BaZnOS (Cmcm) by optB88-vdW → calculated band-gap energy 2.3 eV [observed: optical gap = 3.9 eV (give or take 0.3, at an unstated temperature, by diffuse-reflectance spectroscopy)]
(100)-oriented orthorhombic La-Ni-Ga compound LaNiGa2 surface (Cmmm), 6.4 Å film by DFT (PBE) → vacuum work function 3.6 eV
ZrO2, (100) film, about 7 Å thick, with Se for the outermost O by HSE06@PBE (remark: doubtful: the step to a band edge, which was taken from another method's bands, may not hold here) → calculated band-gap energy 1.2 eV
monoclinic ordered HfTa1.5Nb1.5C4 (Cm) by DFT (PBEsol) (remark: doubtful: it includes the strain energy of another functional's geometry) → E_f -0.7 eV per atom